## Pb2SSe (R-3m)
r²SCAN results
energy of formation: -0.70 eV per atom

## trigonal TaRe<sub>2</sub>SnSe<sub>3</sub>S<sub>5</sub> (#156)
PBE+D3(BJ) results
density: 7.489 g/cm³
mean distance to the nearest neighbour: 2.495 Å
lattice constant a: 3.371 Å
lattice constant c: 24.09 Å
mean distance from the Re site to its 6 nearest neighbours: 2.438 Å

## hcp Ag (P63/mmc), -2.4% biaxial strain in the (0001) plane
PET-OMAD-S (machine-learned potential) results
lowest optical phonon at the zone centre (negative if imaginary): 68.07 cm⁻¹

## ScAlN2 (P3m1), -1.5% biaxial strain in the (0001) plane
PBE results
volume: 12.4 Å³ per atom

## rhombohedral Ru<sub>2</sub>Co<sub>2</sub>PdSi<sub>10</sub> (#160)
MACE-MPA-0 (machine-learned potential) results
energy of formation: -0.34 eV per atom

## Ge5HfN8 (I-4)
rev-vdW-DF2 results
hole mass (harmonic mean over directions): 1.066 m_e

## orthorhombic NbTa<sub>5</sub>IrPt (#25), -1% biaxial strain in the (100) plane
PBE results
density of states within about 0.2 eV of the Fermi level: 0.716 states/eV per atom
energy relative to the unstrained cell: 5.742 meV/atom
mean in-plane stress, positive in tension: -5.321 GPa

## tetragonal Sr<sub>5</sub>Fe<sub>2</sub>MoO<sub>10</sub> (#139)
r²SCAN results
largest spin moment on one atom: 3.950 μB

## rhombohedral Sc<sub>2</sub>RuFeO<sub>6</sub> (#146)
PET-OMat-S (machine-learned potential) results
bulk modulus: 174 GPa

## orthorhombic RbNbO<sub>3</sub> (rubidium niobate) (#38), on the lattice of KNbO3
HSE06@PBE results
calculated band gap: 3.78 eV

## rhombohedral Cd<sub>2</sub>STe (#160), +1% uniaxial strain along [1-100]
PBEsol results
energy relative to the unstrained cell: 0.294 meV/atom
uniaxial stress, positive in tension: 0.420 GPa

## monoclinic CdIn<sub>2</sub>Se<sub>2</sub>Te<sub>2</sub> (#5), +3% uniaxial strain along [100], other dimensions held
PBE results
mean electron mass: 0.11 electron masses

## orthorhombic Zn<sub>3</sub>PSb (#25)
MACE-MPA-0 (machine-learned potential) results
volume: 21.9 Å³ per atom

## rhombohedral BaSrLaRuO<sub>6</sub> (#146), -1.5% biaxial strain in the (0001) plane
AM05 results
net moment: 0.30 μB per atom

## monoclinic Ti<sub>3</sub>PtSi<sub>4</sub> (#6), -1.6% biaxial strain in the (001) plane
PBEsol results
density of states within about 0.2 eV of the Fermi level: 0.611 states/eV per atom
energy relative to the unstrained cell: 4.794 meV/atom
mean in-plane stress, positive in tension: -3.199 GPa

## beta-tin(II) selenide (#63), +1% biaxial strain in the (010) plane
LDA results
lowest optical phonon at the zone centre (negative if imaginary): -42.72 cm⁻¹

## ZrTiN2 (P2/m), -1.2% uniaxial strain along [001]
PBEsol results
lattice constant a: 5.386 Å
lattice constant b: 3.118 Å
lattice constant c: 10.18 Å
density: 6.589 g/cm³
mean distance to the nearest neighbour: 2.165 Å
shortest distance from Ti to its first shell of neighbours: 2.114 Å

## Sc3LaN (Pm-3m)
WC results
volume: 19.6 Å³ per atom

## cubic MnRhNiPb (#216)
PET-OMat-S (machine-learned potential) results
lowest optical phonon at the zone centre (negative if imaginary): 105.0 cm⁻¹

## tetragonal ZrCrN<sub>2</sub> (#123)
PBEsol results
bulk modulus: 246 GPa

## orthorhombic CuZnAlP<sub>2</sub> (#47)
MACE-MPA-0 (machine-learned potential) results
energy of formation: 0.10 eV per atom

## monoclinic InBAl<sub>2</sub>As<sub>4</sub> (#6)
LDA results
density: 4.728 g/cm³
mean distance to the nearest neighbour: 2.283 Å
lattice constant a: 5.605 Å
lattice constant b: 3.856 Å
lattice constant c: 7.789 Å
β of the conventional cell: 90.09 °

## TlI-type stannous sulfide, +2.4% uniaxial strain along [001]
rev-vdW-DF2 results
volume: 24.3 Å³ per atom
experiment: unstrained SnS (Pnma): volume 24.31 Å³/atom (diffraction)

## monoclinic Ba<sub>3</sub>Al<sub>2</sub>HfO<sub>8</sub> (#8)
PBE results
hole mass (harmonic mean over directions): 1.816 m_e

## cubic MgCd (#221)
r²SCAN results
density: 5.428 g/cm³
mean distance to the nearest neighbour: 3.006 Å
lattice constant a: 3.471 Å
mean distance from the Mg site to its 8 nearest neighbours: 3.006 Å

## orthorhombic Hf<sub>2</sub>GeSiO<sub>8</sub> (#44)
PBE results
hole mass (harmonic mean over directions): 1.783 m_e

## trigonal Al<sub>4</sub>PAs<sub>3</sub> (#156)
SevenNet-0 (machine-learned potential) results
shear modulus (Hill average): 34.84 GPa
Young's modulus (Hill average): 90.27 GPa
elastic constant C11: 122.6 GPa
elastic constant C12: 54.12 GPa
elastic constant C13: 44.17 GPa
elastic constant C33: 132.3 GPa

## hexagonal Y<sub>2</sub>ScAlO<sub>6</sub> (#187), +1% biaxial strain in the (0001) plane
MACE-MPA-0 (machine-learned potential) results
remark: without LO-TO splitting
top optical phonon: 827 cm⁻¹

## trigonal LuYO<sub>3</sub> (#156)
MACE-MPA-0 (machine-learned potential) results
shear modulus (Hill average): 49.00 GPa
Young's modulus (Hill average): 133.0 GPa
elastic constant C11: 263.8 GPa
elastic constant C12: 148.3 GPa
elastic constant C13: 104.1 GPa
elastic constant C33: 191.8 GPa

## orthorhombic Y<sub>3</sub>Ga<sub>8</sub> (#71)
r²SCAN results
density: 6.260 g/cm³
mean distance to the nearest neighbour: 2.637 Å
lattice constant a: 4.155 Å
lattice constant b: 4.212 Å
lattice constant c: 25.00 Å
mean distance from the Y site to its first shell of neighbours: 3.223 Å

## rhombohedral CuPF<sub>4</sub> (#166)
r²SCAN results
remark: doubtful
hole mass (harmonic mean over directions): 2.300 m_e

## monoclinic Ti<sub>3</sub>VB<sub>4</sub> (#6)
PET-MAD-S 1.6 (machine-learned potential) results
shear modulus (Hill average): 169.3 GPa
Young's modulus (Hill average): 387.2 GPa
Poisson's ratio (Hill average): 0.144
longitudinal speed of sound in a polycrystal: 9.181 km/s
transverse speed of sound in a polycrystal: 5.922 km/s
elastic Debye temperature: 891.7 K